LDA predicts that AgGaS2 in P3m1, no. 156 has a volume of 17.8 Å³/atom. As measured, AgGaS2 (I-42d) has a volume of 21.30 Å³/atom (diffraction).

PET-MAD-S 1.6 (machine-learned potential) gives MgPbSSe in P4/mmm a shear modulus (Hill average) of 33.03 GPa, a Young's modulus (Hill average) of 83.76 GPa, an elastic constant C11 of 95.63 GPa, an elastic constant C12 of 49.52 GPa, an elastic constant C13 of 28.52 GPa and an elastic constant C33 of 137.9 GPa.

r2SCANh predicts that CdSe3TeZn3 in Cm, no. 8 has a calculated band gap of 1.41 eV.

r2SCAN+rVV10 predicts that Sr4SeTeS2 in Cmmm has a hole mass (harmonic mean over directions) of 0.468 m_e and an energy of mixing from Sr4SeTe3 and Sr4SeS3 in the Cmmm structure of 49.53 meV/atom.

WC predicts that AgO2Rb5Te in P4/mmm, no. 123 (remark: doubtful: it includes the strain energy of another functional's geometry) has a formation energy of -0.98 eV/atom.

r2SCAN predicts that Be2PN3 in Cmc21 (+0.75% uniaxial strain along [001]) has a lowest optical phonon at the zone centre (negative if imaginary) of 330.9 cm⁻¹, a mean electronic relative permittivity of 4.354 and a long-wavelength refractive index (mean over directions) of 2.087.

PET-OMat-S (machine-learned potential) gives Mo3NbTaW in Pm, no. 6 a shear modulus (Hill average) of 87.15 GPa, a Young's modulus (Hill average) of 232.9 GPa, a Poisson's ratio (Hill average) of 0.336, a longitudinal speed of sound in a polycrystal of 5.324 km/s, a transverse speed of sound in a polycrystal of 2.645 km/s and an elastic Debye temperature of 346.7 K.

r2SCAN gives Ti2NbWAl2 in I4mm a density of 7.253 g/cm³, a mean distance to the nearest neighbour of 2.761 Å, a lattice constant a of 4.659 Å, a lattice constant c of 17.99 Å, a mean distance from Ti to its 8 nearest neighbours of 2.768 Å and a mean distance from Nb to its 8 nearest neighbours of 2.776 Å.

r2SCAN predicts that KS2Sb in C2/c, no. 15 (uniaxial [010] strain of +0.75%) has a lowest optical phonon at the zone centre (negative if imaginary) of 50.09 cm⁻¹, a mean lattice thermal conductivity at 300 K of 1.362 W/(m K) and a mean lattice thermal conductivity at 300 K with a single isotope of each element of 1.366 W/(m K). In the lab, unstrained KS2Sb (C2/c) shows a thermal conductivity of 1.58 W/(m K) (300 K).

HSE06 gives tetragonal InTe2Tl in I4/mcm, no. 140 (at a pressure of 4.5 GPa) a volume of 29.3 Å³/atom. As measured, InTe2Tl (I4/mcm) at ambient pressure has a volume of 32.28 Å³/atom (diffraction).

PBEsol gives Au2Hf in I4/mmm, no. 139 a bulk modulus of 179 GPa.

r2SCAN predicts that AsNY2 in P4/mmm, no. 123 (at a pressure of 2.5 GPa) has a change in volume of -2.290 %.

LDA predicts that Ge3MoPd3Ti2 in Amm2, no. 38 has a formation energy of -0.57 eV/atom.

HSE12s predicts that Al3VZr2 in R-3m, no. 166 (uniaxial [0001] strain of +2.4%) has a calculated band gap of 0.00 eV.

r2SCAN predicts that CdGe2Sb4Zn in I-4, no. 82 (at the lattice parameters of CdZnSn2Sb4) (remark: without LO-TO splitting) has a highest zone-center phonon frequency of 194 cm-1.

r2SCAN+SOC gives BaInPdSn2 in I4mm, no. 107 a volume of 27.2 Å³/atom.